Calculated properties

- Au-Pd-Cu-Sn compound Au$_{3}$PdCu$_{4}$Sn$_{4}$ (Amm2, orthorhombic): DFT-PBE volume per atom 18.3 Å^3/atom
- strontium titanium tin oxide (Sr$_{2}$TiSnO$_{6}$) (Fm-3m, cubic): DFT-PBE volume per atom 13.1 Å^3/atom
- Cd$_{8}$S$_{7}$Se (P3m1, trigonal): PET-OMAD-S (machine-learned potential) volume per atom 25.1 Å^3/atom
- Hf2S3Se (P3m1), at 2 GPa: PET-OMAD-S+D3(BJ) (machine-learned potential) volume per atom 20.0 Å^3/atom
- Fe-Co-Pt-Ni compound Fe$_{3}$CoPtNi (P3m1, trigonal), -1.5% (0001) biaxial strain: PET-OMat-S (machine-learned potential) volume per atom 12.0 Å^3/atom
- PtIn2 (Fm-3m): DFT-PBE volume per atom 22.7 Å^3/atom; vs measured: volume = 21.37 Å³/atom (diffraction)
- triiron silicide (Pm-3m, cubic): SevenNet-l3i5 (machine-learned potential) volume per atom 11.1 Å^3/atom; vs measured: Fe3Si (Fm-3m): volume = 11.34 Å³/atom (diffraction)
- Ta-Ru-Pt-Co compound TaRuPtCo (Pmmm, orthorhombic), 7.5 GPa: DFT-PBE volume per atom 13.8 Å^3/atom
- HfTi3O8 (Immm), -0.75% uniaxial strain along [010]: GFN1-xTB (tight binding) volume per atom 9.7 Å^3/atom
- HfSnSi2O8 (I-4m2), -1% biaxial strain in the (001) plane: MACE-MPA-0 (machine-learned potential) volume per atom 10.8 Å^3/atom
- ZnGeSi2N4 (I-4, tetragonal): MACE-MPA-0 (machine-learned potential) volume per atom 11.6 Å^3/atom
- W$_{2}$CoGe$_{3}$Si$_{3}$ (I4mm, tetragonal): DFT-PBEsol volume per atom 13.6 Å^3/atom
- Ge$_{3}$Si (R3m, rhombohedral), -1% (10-10) biaxial strain: PET-OMAD-S (machine-learned potential) volume per atom 21.7 Å^3/atom
- indium scandium aluminum nitride (InSc$_{2}$AlN$_{4}$) (I-4m2, tetragonal): DFT-PBE volume per atom 11.3 Å^3/atom
- Sr-Ca compound SrCa (P4/mmm, tetragonal): DFT (r2SCAN) volume per atom 49.6 Å^3/atom
- lanthanum iron aluminum oxide (La$_{3}$FeAl$_{2}$O$_{9}$) (P4/mmm, tetragonal): PET-OMat-S (machine-learned potential) volume per atom 11.2 Å^3/atom